Volume: calculated and measured

La6OsI10 (P-1): calculated: r²SCAN+rVV10 41.75 Å³/atom; DFT (PBE) 45.32 Å³/atom | lab: 41.38 Å³/atom (293 K, diffraction)
SrGe4O9 (P321): calculated: HSEsol 12.44 Å³/atom; hybrid DFT (HSE06) 12.79 Å³/atom; DFT (r2SCAN) 12.73 Å³/atom | lab: 12.60 Å³/atom (293 K, diffraction)
huntite-type YAl3(BO3)4: calculated: DFT (PBE) 9.25 Å³/atom; revPBE 9.42 Å³/atom; PBE0 8.97 Å³/atom; DFT (r2SCAN) 8.99 Å³/atom; hybrid DFT (HSE06) 8.97 Å³/atom | lab: 9.02 Å³/atom (diffraction); 9.03 Å³/atom (diffraction)
PbO2 (P42/mnm): calculated: DFT (PBEsol) 15.65 Å³/atom; PW91 16.21 Å³/atom; CHGNet 0.3.0 (machine-learned potential) 16.75 Å³/atom | lab: 13.88 Å³/atom (diffraction); 13.88 Å³/atom (diffraction); 13.87 Å³/atom (diffraction)
Na3SiTe3 (P21/c): calculated: DFT (r2SCAN) 31.19 Å³/atom; r²SCAN+rVV10 30.38 Å³/atom | lab: 30.87 Å³/atom (diffraction)
UVN2 (Pnma): calculated: DFT (PBE) 11.48 Å³/atom; DFT (r2SCAN) 11.52 Å³/atom | lab: 11.57 Å³/atom (diffraction)
Ho2CuGe4O12 (P-1): calculated: DFT (PBE) 13.62 Å³/atom; r²SCAN+U 13.08 Å³/atom; DFT (r2SCAN) 13.07 Å³/atom; r²SCAN+rVV10 12.94 Å³/atom | lab: 13.06 Å³/atom (diffraction)
CuTe2Cl (P21/c): calculated: DFT (r2SCAN) 28.72 Å³/atom; optB86b-vdW 27.08 Å³/atom; r²SCAN+rVV10 27.24 Å³/atom; DFT (PBE) 30.79 Å³/atom; r²SCAN+D4 27.64 Å³/atom | lab: 27.39 Å³/atom (diffraction)